{"formula": "MgZn4CdTe6", "sg": "C2", "xc": "MACE-MPA-0 (machine-learned potential)", "remark": "without LO-TO splitting", "highest optical phonon frequency at Γ [cm^-1]": 238}
{"formula": "Ag4FCl3", "sg": "P4/mmm", "xc": "PBEsol", "remark": "without LO-TO splitting", "highest optical phonon frequency at Γ [cm^-1]": 275}
{"formula": "Pb2SnS3", "sg": "Immm", "xc": "PBEsol", "remark": "without LO-TO splitting", "highest optical phonon frequency at Γ [cm^-1]": 209}
{"formula": "B2 AlNi", "sg": "Pm-3m", "case": "(111) plane strained biaxially by +1.5%", "xc": "EAM (force field)", "remark": "without LO-TO splitting", "highest optical phonon frequency at Γ [cm^-1]": 329}
{"formula": "LaLuF6", "sg": "P2/m", "xc": "SevenNet-l3i5 (machine-learned potential)", "remark": "without LO-TO splitting", "highest optical phonon frequency at Γ [cm^-1]": 448}
{"formula": "PtTe2", "sg": "P-3m1", "case": "-1% biaxial strain in the (10-10) plane", "xc": "MACE-MPA-0 (machine-learned potential)", "remark": "without LO-TO splitting", "highest optical phonon frequency at Γ [cm^-1]": 161}
{"formula": "MoAl2", "sg": "P4/mmm", "case": "-0.75% biaxial strain in the (001) plane", "xc": "PET-OMat-S (machine-learned potential)", "remark": "without LO-TO splitting", "highest optical phonon frequency at Γ [cm^-1]": 388}
{"formula": "LiVTe2", "sg": "R-3m", "xc": "PET-OMat-S (machine-learned potential)", "remark": "without LO-TO splitting", "highest optical phonon frequency at Γ [cm^-1]": 209}
{"formula": "Sn4GeSi7", "sg": "Pm", "xc": "PET-OMAD-S (machine-learned potential)", "remark": "without LO-TO splitting", "highest optical phonon frequency at Γ [cm^-1]": 471}
{"formula": "AgOsCa2O6", "sg": "Fm-3m", "xc": "MACE-MPA-0 (machine-learned potential)", "remark": "without LO-TO splitting", "highest optical phonon frequency at Γ [cm^-1]": 699}
{"formula": "ZrSiS", "sg": "P4/nmm", "case": "+0.5% biaxial strain in the (001) plane", "xc": "MACE-MPA-0 (machine-learned potential)", "remark": "without LO-TO splitting", "highest optical phonon frequency at Γ [cm^-1]": 325, "expt.": "unstrained ZrSiS (tetragonal PbFCl-type, P4/nmm): highest zone-centre phonon = 347 cm⁻¹ (single crystal, 300 K, Raman spectroscopy)"}
{"formula": "NiAs-type MnSe", "sg": "P63/mmc", "case": "+2% biaxial strain in the (0001) plane", "xc": "r²SCAN", "remark": "without LO-TO splitting", "highest optical phonon frequency at Γ [cm^-1]": 214}
{"formula": "MgZn", "sg": "Pmma", "xc": "r²SCAN", "remark": "without LO-TO splitting", "highest optical phonon frequency at Γ [cm^-1]": 285}
{"formula": "Li2ScVRh4", "sg": "R-3m", "xc": "PET-OMat-S (machine-learned potential)", "remark": "without LO-TO splitting", "highest optical phonon frequency at Γ [cm^-1]": 433}
{"formula": "CoPtSi4", "sg": "P4/mmm", "xc": "PBEsol", "remark": "without LO-TO splitting", "highest optical phonon frequency at Γ [cm^-1]": 419}
{"formula": "ordered Hg0.5Zn0.5Te", "sg": "R3m", "case": "(11-20) plane strained biaxially by +2.4%", "xc": "MACE-MPA-0 (machine-learned potential)", "remark": "without LO-TO splitting", "highest optical phonon frequency at Γ [cm^-1]": 144}
{"formula": "CsCu2I3", "sg": "Cmcm", "xc": "PBE", "remark": "without LO-TO splitting", "highest optical phonon frequency at Γ [cm^-1]": 144}
{"formula": "GeHfO3", "sg": "Pm-3m", "case": "in the GeTiO3 lattice", "xc": "SevenNet-0 (machine-learned potential)", "remark": "without LO-TO splitting", "highest optical phonon frequency at Γ [cm^-1]": 891}
{"formula": "ordered Zn0.5Cd0.5O", "sg": "P4/mmm", "case": "(100) plane strained biaxially by +1.2%", "xc": "r²SCAN", "remark": "without LO-TO splitting", "highest optical phonon frequency at Γ [cm^-1]": 465}
{"formula": "Li2IrIn", "sg": "F-43m", "xc": "PBEsol", "remark": "without LO-TO splitting", "highest optical phonon frequency at Γ [cm^-1]": 395}
{"formula": "RuNbN2", "sg": "P4/mmm", "case": "at 9 GPa", "xc": "PET-MAD-S 1.6 (machine-learned potential)", "remark": "without LO-TO splitting", "highest optical phonon frequency at Γ [cm^-1]": 450}
{"formula": "ordered Ge0.25Si0.75", "sg": "R3m", "case": "(0001) plane strained biaxially by -1%", "xc": "PBEsol", "remark": "without LO-TO splitting", "highest optical phonon frequency at Γ [cm^-1]": 501, "expt.": "Ge0.25Si0.75 (diamond-type random alloy, Fd-3m): highest zone-centre phonon = 502 cm⁻¹ (film, 300 K, Raman scattering)"}
{"formula": "CaPb3I8", "case": "sheet, +0.75% biaxial strain in its plane", "xc": "PET-MAD-S 1.6 (machine-learned potential)", "remark": "without LO-TO splitting", "highest optical phonon frequency at Γ [cm^-1]": 170}
{"formula": "wurtzite GaAs", "sg": "P63mc", "case": "at 0.5 GPa", "xc": "PBE", "remark": "without LO-TO splitting", "highest optical phonon frequency at Γ [cm^-1]": 261, "expt.": "GaAs (P63mc): highest zone-centre phonon = 267 cm⁻¹ (nanostructure, Raman scattering at room temperature)"}
{"formula": "Zn2Cd4Se3Te3", "sg": "P3m1", "xc": "PET-OMAD-S (machine-learned potential)", "remark": "without LO-TO splitting", "highest optical phonon frequency at Γ [cm^-1]": 214}
{"formula": "HfMoCAs", "sg": "P3m1", "xc": "PET-OMAD-S (machine-learned potential)", "remark": "without LO-TO splitting", "highest optical phonon frequency at Γ [cm^-1]": 593}
{"formula": "Mo3Pt", "sg": "Pm-3m", "xc": "EAM (force field)", "remark": "without LO-TO splitting", "highest optical phonon frequency at Γ [cm^-1]": 190}
{"formula": "YScN2", "sg": "P4/mmm", "xc": "LDA", "remark": "without LO-TO splitting", "highest optical phonon frequency at Γ [cm^-1]": 538}
{"formula": "silver iodide-IV", "xc": "SevenNet-0+D3(BJ) (machine-learned potential)", "remark": "without LO-TO splitting", "highest optical phonon frequency at Γ [cm^-1]": 121, "expt.": "AgI (P63mc): highest zone-centre phonon = 112 cm⁻¹ (nanostructure, Raman scattering)"}
{"formula": "ordered Si0.5Ge0.5", "sg": "P-6m2", "xc": "GFN1-xTB (tight binding)", "remark": "without LO-TO splitting", "highest optical phonon frequency at Γ [cm^-1]": 380, "expt.": "Si0.5Ge0.5 (diamond-type random alloy, Fd-3m): highest zone-centre phonon = 490 cm⁻¹ (film, 300 K, Raman scattering)"}
{"formula": "K2PbAs2", "sg": "Ibam", "xc": "PET-OMAD-S (machine-learned potential)", "remark": "without LO-TO splitting", "highest optical phonon frequency at Γ [cm^-1]": 191}
{"formula": "TiS", "sg": "P63/mmc", "xc": "PBEsol", "remark": "without LO-TO splitting", "highest optical phonon frequency at Γ [cm^-1]": 362}